Benchmark for cubic K2NiFe(CN)6

Volume
- lab: 15.44 Å³/atom (diffraction)
- calculated, DFT-r2SCAN: 16.38 Å³/atom